First-principles data

Crystal & Symmetry & System & experiment & Functional & Remark & Result \\
\hline
tetragonal CsTlGe$_{2}$Cl$_{6}$ & P4/mmm, No. 123 & - & - & PW91 & doubtful: it includes the strain energy of another functional's geometry & energy of formation -1.16 eV per atom \\
cubic PbTiO$_{3}$ & Pm-3m, No. 221 & P = 20 GPa & PbTiO3 (P4mm) at ambient pressure: volume 12.62 Å³/atom (298 K, diffraction) & PET-OMat-S (machine-learned potential) & - & volume 11.4 Å³ per atom \\
trigonal ordered SnSe$_{0.5}$Te$_{1.5}$ & P3m1, No. 156 & - & - & optB88-vdW & doubtful: it includes the strain energy of another functional's geometry & energy of formation -0.07 eV per atom \\
monoclinic Sc$_{6}$GaN$_{7}$ & C2/m, No. 12 & - & - & r2SCAN+rVV10 & - & energy of formation -1.96 eV per atom \\
ferroelectric LiNbO3 & R3c & started as Cc & - & vdW-DF-cx & - & energy relative to the R-3 structure -17.10 meV/atom \\
tetragonal ordered Mg$_{0.2}$Zn$_{0.8}$O & I-4m2, No. 119 & - & - & MACE-MPA-0 (machine-learned potential) & - & bulk modulus 127 GPa \\
Mn3Co3Ni2 & P4mm & - & - & SevenNet-0 (machine-learned potential) & doubtful: it relaxed to a cell whose proportions differ from the given one's by over 8% & volume 10.9 Å³ per atom \\
TaAl & Cmmm & - & - & revTPSS & - & density of states within about 0.2 eV of the Fermi level 0.367 states/eV per atom \\